crystal, symmetry, system, method, remark, volume per atom [Å³/atom], measured
HfZrNbN3, P-3m1, +1% uniaxial strain along [11-20], DFT (PBE), -, 11.5, -
CrB2, P63/mmc, -, DFT (PBEsol), -, 7.7, CrB2 (P6/mmm): volume = 7.82 Å³/atom (diffraction)
Ga-Zn compound GaZn2, #139, -, DFT (PBEsol), -, 15.3, -
gallium indium oxide GaInO3, #161, -, SevenNet-l3i5 (machine-learned potential), -, 11.5, GaInO3 (P63/mmc): volume = 11.42 Å³/atom (diffraction)
titanium tungsten silicide TiWSi4, #38, "biaxial ε_∥ = -1.2%, (001) plane", TPSS, -, 13.6, -
calcium hafnium nitride Ca4HfN4, #2, "biaxial ε_∥ = -2%, (100) plane", DFT (PBEsol), -, 16.1, -
MgSeO4, #63, -, PET-OMat-S (machine-learned potential), -, 12.8, -
niobium molybdenum sulfide NbMo3S8, #187, -, GFN1-xTB (tight binding), doubtful: it relaxed to a cell whose proportions differ from the given one's by over 8%, 17.4, -
TaSbI, #156, -, rev-vdW-DF2, -, 28.0, -
Sr2SnNbO6, P4/mmm, at 9 GPa, PET-OMat-S (machine-learned potential), -, 13.2, -
silver zinc oxide Ag2ZnO2, #14, "biaxial ε_∥ = -2%, (100) plane", DFT (PBE), -, 14.9, -
Mg5PbS3Se3, #8, at a pressure of 2 GPa, DFT (r2SCAN), -, 25.1, -